Ba[BO(OH)₂]₂ (No. 12) by HSE06 => calculated band-gap energy 6.74 eV
Au₂S (gold sulfide) (No. 224) by r2SCAN+rVV10 => magnetic moment 0.00 μ_B/atom
Li₂ScZrN₃ (lithium scandium zirconium nitride) (No. 160) by r2SCAN => magnetic moment 0.00 μ_B/atom
LiAg₂Sb (lithium silver antimonide) (No. 63) by r2SCAN => cell volume per atom 20.8 A^3/atom
ThIn intermetallic (No. 57) by r2SCAN => rms electron velocity at the Fermi level 2.48 10⁵ m/s
SrCrF₈ (strontium chromium fluoride) (No. 10) by r2SCAN+rVV10 => cell volume per atom 14.9 A^3/atom
TlNbOCl₄ (No. 5) by derived from perturbation theory for the dielectric response (r2SCAN) => greatest of the three principal refractive indices 2.21, max. principal BEC of Nb 6.25 e
Mg₂(CO₃)I₂ (No. 150) by HSE06 => calculated band-gap energy 4.37 eV
Ga₄Al₂O₉ (gallium aluminum oxide) (No. 12) by an optimally tuned hybrid (PBE-based, with a spin-orbit correction) => calculated difference between the minimum direct gap and the fundamental gap with the optimally tuned hybrid functional 0.02 eV
Ba₃HfSb₂O₉ (No. 8), treated as non-magnetic by r2SCAN => formation enthalpy -2.68 eV per atom
Li₃Pb intermetallic (No. 225) by r2SCAN => calculated band-gap energy 0.00 eV
orthorhombic BaF₂ by r2SCAN+rVV10 => cell volume per atom 17.5 A^3/atom; vs observed: BaF2 (Fm-3m): volume 19.86 Å³/atom (diffraction)
Ta₂BSe₂ (No. 164) by r2SCAN+rVV10 => magnetic moment 0.00 μ_B/atom
Sr₂NiIrO₆ (strontium nickel iridium oxide) (No. 12) by r2SCAN+U, averaged at 300 K => average effective mass of holes 3.87 m₀
LiRaBr₃ (lithium radium bromide) (No. 221) by HSE06 => calculated band-gap energy 4.74 eV
InAlTe₃ (indium aluminum telluride) (No. 169) by r2SCAN => mass density 5.02 g/cm³, formation energy ΔE_cp relative to the most competing phases 16 meV per atom, cohesive energy (E_coh) 3.05 eV per atom